DFT results

Ca3SiO (Imma), +1% uniaxial strain along [010], other dimensions held; DFT-HSE06; theoretical band gap Eg: 0.6 eV; vs measured: unstrained Ca3SiO (Imma): band gap = 0.87 eV (powder, diffuse reflectance)
InAl2Fe3Co6 (Immm, no. 71), uniaxial strain ε = -2.25% along [100]; PBEsol+DMFT; theoretical band gap Eg: 0.0 eV
Cs3RbOCl2 (Immm); DFT-HSE06; theoretical band gap Eg: 1.7 eV
YTaN2O (P3221); HSEsol; theoretical band gap Eg: 2.8 eV; vs measured: YTaN2O (alloy, Pnma): band gap = 2.1 eV (diffuse reflectance)
Xe (xenon) (Fm-3m, no. 225); HSEsol; theoretical band gap Eg: 7.3 eV; vs measured: Xe (solid, Fm-3m): band gap = 9.28 eV (exciton absorption spectrum)
PtZr2HfSe8 (P2/m, no. 10); GW (G0W0 from PBEsol); theoretical band gap Eg: 0.9 eV
orthorhombic germanium selenide, biaxial ε∥ = +1.5%, (001) plane; DFT-HSE06; theoretical band gap Eg: 1.3 eV; vs measured: unstrained GeSe (Pnma): band gap = 1.08 eV (powder, optical reflectance)
TaSr2NO3 (Immm, no. 71); M11; theoretical band gap Eg: 7.1 eV